Computed values

When HgZnS2 (P3m1) is calculated with PBE, the formation energy from the elements is -0.46 eV atom⁻¹.
When hcp rhenium (at a pressure of 5 GPa) is calculated with PBEsol, the c-axis resistivity–mean free path product is 4.437 10⁻¹⁶ Ω m².
We ran PBEsol on rhombohedral AlBP2 (#160) (+1.6% uniaxial strain parallel to [0001]) and found that its elastic modulus C33 is 268.6 GPa, its elastic modulus C44 is 60.35 GPa, its elastic strain energy is 3.205 meV per atom, its uniaxial stress (+ tensile, − compressive) is 4.071 GPa, its ν_VRH is 0.215 and its polycrystalline longitudinal sound velocity is 8.775 km/s.
We ran PBE on AlB2-type tantalum diboride (at a pressure of 6 GPa) (remark: without LO-TO splitting) and found that its highest phonon wavenumber at q = 0 (without LO–TO splitting) is 814 cm-1.
When fluorite-type AuIn2 (-0.8% (001) biaxial strain) is calculated with r2SCAN, the V/N is 23.6 Å3/atom. In experiments on unstrained AuIn2 (Fm-3m), the volume is 22.91 Å³/atom (diffraction).
When antifluorite rubidium sulfide (#225) (at a pressure of 6 GPa) is calculated with HSE06, the computed bandgap is 3.54 eV.
We ran PBEsol on rhombohedral LiNCO (#160) (remark: doubtful: the cell is unstable against strain in DFT) and found that its elastic modulus C11 is 45.46 GPa, its elastic modulus C12 is 29.41 GPa, its elastic modulus C13 is 14.60 GPa, its elastic modulus C33 is 154.2 GPa and its elastic modulus C44 is -13.19 GPa.
When Hf2WCN2 (P3m1) is calculated with PET-MAD-S 1.6 (machine-learned potential) (remark: without LO-TO splitting), the highest phonon wavenumber at q = 0 (without LO–TO splitting) is 712 cm-1.
We ran r2SCAN on TiNb2Ru3 (P4/mmm) and found that its V/N is 15.3 Å3/atom.
We ran HSE06 on Cs2SnI6 (Fm-3m) and found that its computed minimum direct energy gap is 0.990 eV.
We ran PBEsol on wurtzite indium phosphide and found that its bulk modulus B is 66 GPa. Experimentally, InP (F-43m) has a bulk modulus of 72.47 GPa.
When cubic rhenium trioxide (#221) (-2.25% [110] uniaxial strain, lateral dimensions fixed) is calculated with PBE (remark: doubtful), the density of states within about 0.2 eV of the Fermi energy is 0.212 states/eV per atom.
We ran PBEsol on tetragonal B2NP (#122) (+1.5% (110) biaxial strain) and found that its a is 4.128 angstrom, its c-axis lattice parameter is 8.192 angstrom, its ρ is 3.170 g/cm³, its mean nearest-neighbour distance is 1.713 angstrom, its shortest center-to-vertex distance in the N coordination polyhedron is 1.639 angstrom and its longest center-to-vertex distance in the N coordination polyhedron is 1.654 angstrom.
When cubic boron arsenide (#216) (+2.4% [001] uniaxial strain, lateral dimensions fixed) is calculated with HSE06@PBE, the computed minimum direct energy gap is 3.942 eV. As measured, unstrained BAs (F-43m) has a smallest direct gap of 4.12 eV (298 K, ellipsometry).
We ran r2SCAN+D3(BJ) on antifluorite sodium selenide (+1% (001) biaxial strain) and found that its elastic strain energy is 0.682 meV per atom and its average in-plane normal stress (+ tensile, − compressive) is 0.550 GPa.
When cubic zinc sulphide is calculated with PET-OMAD-S (machine-learned potential), the bulk modulus B is 76 GPa. Experiment gives it a bulk modulus of 77.1 GPa (sphalerite, 298 K, adiabatic).